{"formula": "ZnCaO2", "sg": "P3m1, #156", "xc": "r²SCAN", "calculated band gap [eV]": 2.1}
{"formula": "3R-WS2", "sg": "R3m", "case": "at 1.5 GPa", "lab value": "WS2 (3R, R3m) at ambient pressure: smallest direct gap 2.06 eV (77 K, A exciton transition energy, exciton binding not added)", "xc": "TPSS", "calculated smallest direct gap [eV]": 1.994}
{"formula": "NbAsP", "sg": "Cm", "xc": "MS2", "calculated band gap [eV]": 0.0}
{"formula": "Re2CoSi", "sg": "F-43m", "xc": "PBE", "net moment [μB/atom]": 0.5}
{"formula": "As", "case": "sheet", "xc": "PBE+D3", "mean in-plane Young's modulus of the sheet [N/m]": 31.32}
{"formula": "PtSSe", "case": "sheet", "xc": "rev-vdW-DF2", "remark": "doubtful", "electron affinity [eV]": 4.2}
{"formula": "IrRuPd2Ge2", "sg": "P-6m2, #187", "xc": "r²SCAN", "density of states within about 0.2 eV of the Fermi level [states/eV per atom]": 0.685}
{"formula": "Sb4AlP2As3", "sg": "I-4m2, #119", "xc": "HSEsol", "calculated band gap [eV]": 0.0}
{"formula": "SnO", "sg": "Pmn21", "lab value": "SnO (P4/nmm): volume 18.13 Å³/atom (296 K, diffraction)", "xc": "PBE+D3(BJ)", "volume [Å³/atom]": 19}
{"formula": "VScBr6", "sg": "P-31m, #162", "case": "at the lattice parameters of ScVCl6", "xc": "vdW-DF-cx", "net moment [μB/atom]": 0.2}
{"formula": "Ti3ZrS8", "sg": "C222, #21", "case": "-0.5% equibiaxial strain in (001)", "xc": "GFN1-xTB (tight binding)", "calculated band gap [eV]": 0.3}
{"formula": "Ti2SrBaO6", "sg": "Fm-3m, #225", "case": "applied [001]–[110] shear of +3.38%", "lab value": "Ba0.5Sr0.5TiO3 (alloy, Pm-3m): optical gap 3.2 eV (film, spin-coated at 8000 rpm on Si(100), annealed 850 C, reflectance Tauc plot)", "xc": "PBEsol", "calculated band gap [eV]": 1.7}
{"formula": "CuAu-ordered Ga2PAs", "case": "ε_[001] = +1%, uniaxial", "xc": "PBEsol", "remark": "doubtful", "static permittivity": 14}
{"formula": "Sn4S2SeTe", "sg": "Pm, #6", "case": "-1% equibiaxial strain in (100)", "xc": "rev-vdW-DF2", "lattice constant a [Å]": 4.658, "lattice constant b [Å]": 4.119, "lattice constant c [Å]": 11.48, "density [g/cm³]": 5.618, "mean distance to the nearest neighbour [Å]": 2.704, "shortest distance from S to its first shell of neighbours [Å]": 2.619}
{"formula": "CaSn2O5", "sg": "Cmcm", "xc": "PBE", "remark": "doubtful: it includes the strain energy of another functional's geometry", "energy of formation [eV/atom]": -1.8}
{"formula": "Mo2TiHfSi8", "sg": "Pm, #6", "xc": "SevenNet-l3i5 (machine-learned potential)", "shear modulus (Hill average) [GPa]": 48.73, "Young's modulus (Hill average) [GPa]": 134.1, "Poisson's ratio (Hill average)": 0.376, "longitudinal speed of sound in a polycrystal [km/s]": 6.346, "transverse speed of sound in a polycrystal [km/s]": 2.827, "elastic Debye temperature [K]": 388.6}
{"formula": "W3CoGe2Si6", "sg": "C2/m", "xc": "PBE", "density of states within about 0.4 eV of the Fermi level [states/eV per atom]": 0.314}
{"formula": "AuAg2In", "sg": "Fm-3m", "xc": "SCAN", "remark": "doubtful: it includes the strain energy of another functional's geometry", "energy of formation [eV/atom]": -0.1}
{"formula": "Hf3ZrSr4O12", "sg": "Pmmm, #47", "case": "at 2 GPa", "xc": "r²SCAN", "volume [Å³/atom]": 14}
{"formula": "PtFe3SeTe3", "sg": "P3m1, #156", "xc": "PBE", "calculated band gap [eV]": 0.0}
{"formula": "CuCo2", "sg": "P-3m1, #164", "case": "+3% equibiaxial strain in (0001)", "xc": "PBEsol", "volume [Å³/atom]": 11}
{"formula": "GaAlBi2", "sg": "P3m1", "xc": "MACE-MPA-0 (machine-learned potential)", "energy of formation [eV/atom]": 0.0}
{"formula": "TaZrGe2", "sg": "P4/mmm, #123", "xc": "PW91", "density of states within about 0.2 eV of the Fermi level [states/eV per atom]": 0.530, "mean Fermi velocity [10⁵ m/s]": 4.486}
{"formula": "ZnCd3Te4", "sg": "Cm, #8", "case": "under biaxial strain of +3% in the (001) plane, other dimensions fixed", "xc": "PBEsol", "mean electron mass [m_e]": 0.05}
{"formula": "NiPdTi2Si4", "sg": "Pm, #6", "case": "applied [010]–[001] shear of +4.5%", "xc": "PBEsol", "energy relative to the unstrained cell [meV/atom]": 9.768, "shear stress [GPa]": 4.895}
{"formula": "MgCdZnS3", "sg": "P3m1", "xc": "HSE03", "calculated band gap [eV]": 1.6}
{"formula": "BaNCSCl", "sg": "P21/m, #11", "xc": "PBE", "remark": "without LO-TO splitting", "top optical phonon [cm-1]": 2077}
{"formula": "Si3GeSn2", "sg": "P3m1, #156", "xc": "PET-OMat-S (machine-learned potential)", "volume [Å³/atom]": 25}
{"formula": "β-quartz SiO2", "case": "applied [1-100]–[11-20] shear of +2.25%", "lab value": "unstrained SiO2 (P42/mnm): optical gap 8.75 eV (single crystal, 290 K, optical absorption threshold)", "xc": "HSE06@PBE", "calculated smallest direct gap [eV]": 7.674}
{"formula": "PtHfSSe3", "sg": "P3m1, #156", "xc": "PBE+D3(BJ)", "density of states within about 0.2 eV of the Fermi level [states/eV per atom]": 0.104}
{"formula": "Zn3MgO4", "sg": "P3m1, #156", "case": "+1.2% equibiaxial strain in (0001)", "xc": "PBEsol", "volume [Å³/atom]": 12}
{"formula": "h-BN", "case": "ε_[11-20] = +1.6%, uniaxial", "xc": "PBEsol", "mean electron mass [m_e]": 0.52}